| crystal | space group | case | observed | method | atomic volume [A^3/atom] |
|---|---|---|---|---|---|
| MoRu | P-6m2 | -2% uniaxial strain along [11-20] | - | DFT (PBEsol) | 14.2 |
| SrNi2As2 | I4/mmm | at 1.5 GPa | - | DFT (PBE) | 17.8 |
| InAl2PAs2 | Imm2 | - | - | DFT-LDA | 23.0 |
| alpha-cobalt sulfate | - | no spin | CoSO4 (Pnma): volume 11.45 Å³/atom (diffraction) | r2SCAN meta-GGA | 10.1 |